First-principles data

When Lu2NO in P4/mmm is calculated with DFT (PBEsol), the density of states within about 0.4 eV of the Fermi level is 0.213 states/eV per atom and the energy relative to the R-3m order is 29.78 meV/atom.

We ran vdW-DF-cx on Sr2PdPt5Al4 in Cmmm, orthorhombic (remark: doubtful) and found that its density of states within about 0.4 eV of the Fermi level is 0.257 states/eV per atom.

We ran r2SCAN meta-GGA on Ruddlesden–Popper Sr3V2O7 (+3.6% uniaxial strain along [100]) and found that its density of states within about 0.4 eV of the Fermi level is 0.290 states/eV per atom, its spin polarisation near the Fermi level is 96.08 %, its largest spin moment on one atom is 1.016 μB, its energy relative to the unstrained cell is 9.684 meV/atom and its uniaxial stress, positive in tension is 6.449 GPa.

We ran r2SCAN meta-GGA on Mn3CoFe6Ni6 in I4mm, tetragonal (+1.5% uniaxial strain along [001]) and found that its density of states within about 0.4 eV of the Fermi level is 0.657 states/eV per atom, its spin polarisation near the Fermi level is -48.91 %, its largest spin moment on one atom is 3.611 μB, its energy relative to the unstrained cell is 1.314 meV/atom and its uniaxial stress, positive in tension is 2.535 GPa.

When Ba2ScSnO6 in P4/mmm, tetragonal (P4/mmm order with 67% unlike pairs) is calculated with HSE06 hybrid DFT, the density of states within about 0.4 eV of the Fermi level is 0.598 states/eV per atom.

When ZrNbZn6 in Cmmm, orthorhombic (P4/mmm order) is calculated with HISS, the density of states within about 0.4 eV of the Fermi level is 0.380 states/eV per atom.

When Sb2AsTe in C2/m, monoclinic is calculated with r2SCAN-L, the density of states within about 0.4 eV of the Fermi level is 0.579 states/eV per atom.

When GeIn4STe6 in P-3m1, trigonal (on the lattice of GeBi4STe6) is calculated with rev-vdW-DF2, the density of states within about 0.4 eV of the Fermi level is 0.424 states/eV per atom.

When CrRh2Ni9 in P4/mmm, tetragonal is calculated with HISS, the density of states within about 0.4 eV of the Fermi level is 0.281 states/eV per atom, the spin polarisation near the Fermi level is -26.03 % and the largest spin moment on one atom is 2.959 μB.

When paramelaconite (Cu4O3) is calculated with WC, the density of states within about 0.4 eV of the Fermi level is 0.467 states/eV per atom, the spin polarisation near the Fermi level is 2.58 % and the largest spin moment on one atom is 0.206 μB. In experiments on it, the ordered moment is 0.46 μB (single crystal, for Cu, single-crystal neutron diffraction).

We ran DFT (PBEsol) on ScMnH5 in C2/c and found that its density of states within about 0.4 eV of the Fermi level is 0.374 states/eV per atom.

When SnTaPt2Se8 in P2/m is calculated with rVV10, the density of states within about 0.4 eV of the Fermi level is 0.316 states/eV per atom, the shear modulus (Hill average) is 19.28 GPa, the Young's modulus (Hill average) is 49.65 GPa and the Poisson's ratio (Hill average) is 0.287.

When MoSn2 in Fddd, orthorhombic is calculated with r2SCAN meta-GGA, the density of states within about 0.4 eV of the Fermi level is 0.468 states/eV per atom.

When Zr2MnIr2CuAl2 in Fmm2 (+2.25% biaxial strain in the (100) plane) is calculated with MS-PBEl, the density of states within about 0.4 eV of the Fermi level is 0.359 states/eV per atom.

When Fe5Ni7 in Cmmm, orthorhombic is calculated with DFT (PBEsol), the density of states within about 0.4 eV of the Fermi level is 1.143 states/eV per atom, the spin polarisation near the Fermi level is -32.95 %, the shear modulus (Hill average) is 89.05 GPa, the Young's modulus (Hill average) is 234.3 GPa, the largest spin moment on one atom is 2.640 μB and the Poisson's ratio (Hill average) is 0.316.

When In2AlP3 in Cmcm is calculated with r2SCAN meta-GGA, the density of states within about 0.4 eV of the Fermi level is 0.402 states/eV per atom.

We ran rVV10 on Co3Pt4Cu5 in P3m1, trigonal and found that its density of states within about 0.4 eV of the Fermi level is 0.775 states/eV per atom, its spin polarisation near the Fermi level is -34.86 % and its largest spin moment on one atom is 1.805 μB.

We ran r2SCAN meta-GGA on Mg5CoS6 in C2/m, monoclinic (remark: doubtful: the run may have ended in a false, metastable or unconverged electronic or spin state) and found that its density of states within about 0.4 eV of the Fermi level is 0.260 states/eV per atom and its spin polarisation near the Fermi level is -84.71 %.

We ran HSE06 hybrid DFT on Ag4Sn3Se8 in R-3m, rhombohedral and found that its density of states within about 0.4 eV of the Fermi level is 0.120 states/eV per atom.

We ran DFT (PBEsol) on Ir4CuAuZn6 in P2/m, monoclinic and found that its density of states within about 0.4 eV of the Fermi level is 0.276 states/eV per atom and its energy relative to the C2/m order is -6.032 meV/atom.

We ran r2SCAN meta-GGA on PdAuAl2 in P4/mmm, tetragonal and found that its density of states within about 0.4 eV of the Fermi level is 0.225 states/eV per atom and its energy relative to the P-3m1 structure is -93.55 meV/atom.

When ScBi3Ru2O9 in C2/m, monoclinic is calculated with r2SCAN meta-GGA, the density of states within about 0.4 eV of the Fermi level is 0.282 states/eV per atom, the spin polarisation near the Fermi level is -71.08 % and the largest spin moment on one atom is 0.872 μB.

We ran r2SCAN meta-GGA on AgCuHgGeSe4 in Aem2 and found that its density of states within about 0.4 eV of the Fermi level is 0.271 states/eV per atom and its energy relative to the I-4 order is 45.74 meV/atom.

When LaFeN2 in P3_121, trigonal is calculated with r2SCAN meta-GGA, the density of states within about 0.4 eV of the Fermi level is 0.555 states/eV per atom, the spin polarisation near the Fermi level is -25.47 % and the largest spin moment on one atom is 2.474 μB.